Simulation summary

HSE06 predicts that chalcopyrite silver aluminum telluride (+1.5% uniaxial strain along [100]) has a theoretical band gap of 2.09 eV. When unstrained AgAlTe2 (I-42d) is measured, the band gap is 2.3 eV.

optB88-vdW gives PbGe2SiO8 (C2) a theoretical smallest direct gap of 1.626 eV.

SevenNet-l3i5+D3(BJ) (machine-learned potential) predicts that ZrNb2Si3O12 (P1) has a volume of 16.2 Å³ per atom.

PBEsol predicts that TiNi4As2 (P42/mnm) (-1.5% uniaxial strain along [110]) has a density of states within about 0.4 eV of the Fermi level of 0.790 states/eV per atom, an energy relative to the unstrained cell of 1.596 meV/atom and a uniaxial stress, positive in tension of -2.826 GPa.

PBEsol predicts that rock-salt niobium monocarbide (Fm-3m) (-0.8% biaxial strain in the (001) plane) has a volume of 10.8 Å³ per atom. As measured, unstrained NbC (Fm-3m) has a volume of 11.16 Å³/atom (diffraction).

PBEsol predicts that Co4SiGe3 (R3) (-1% biaxial strain in the (0001) plane) has an energy relative to the unstrained cell of 2.887 meV/atom and a mean in-plane stress, positive in tension of -3.912 GPa.

SevenNet-l3i5+D3(BJ) (machine-learned potential) predicts that Mg3H4O5 (P-3m1) (+1% uniaxial strain along [1-100]) has a volume of 8.3 Å³ per atom.

PBE gives silicon (Si) (P63/mmc) a volume of 14.2 Å³ per atom. In the lab, Si (Fd-3m) shows a volume of 20.02 Å³/atom (300 K, diffraction).

LAK predicts that Ti2Ru4NiAl3 (P4mm) (remark: doubtful: it includes the strain energy of another functional's geometry) has a formation energy of -0.78 eV per atom.

PBE gives cubic SrVO3 (Pm-3m) (spins ferromagnetic) a density of states within about 0.4 eV of the Fermi level of 0.346 states/eV per atom and a spin polarisation near the Fermi level of 17.44 %.

optB88-vdW predicts that berlinite aluminium phosphate (P3121) (+1.2% shear strain between [1-100] and [11-20]) (remark: doubtful) has a hole mass (harmonic mean over directions) of 3.878 m_e.

PBEsol predicts that MgFe6Ga6 (P6/mmm) (remark: doubtful) has a net magnetic moment of 0.83 μB per atom.

PET-MAD-S 1.6 (machine-learned potential) predicts that 3C-SiC (F-43m) (-1% biaxial strain in the (001) plane) has a volume of 10.2 Å³ per atom. Experiment gives unstrained SiC (F-43m) a volume of 10.35 Å³/atom (diffraction).

PBE predicts that MgLa2Co4Ge4 (Cmcm) has a largest spin moment on one atom of 0.000 μB.

GLLB-SC predicts that GaAl3O6 (Pm) (+2.4% biaxial strain in the (001) plane) has a theoretical smallest direct gap of 5.619 eV. When GaAl3O6 (alloy, R-3c) is measured, the band gap is 7.88 eV (film, XPS energy-loss onset).

PET-OMat-S (machine-learned potential) predicts that GaAlS3 (Cc) (+1.5% biaxial strain in the (001) plane) has a volume of 23.3 Å³ per atom.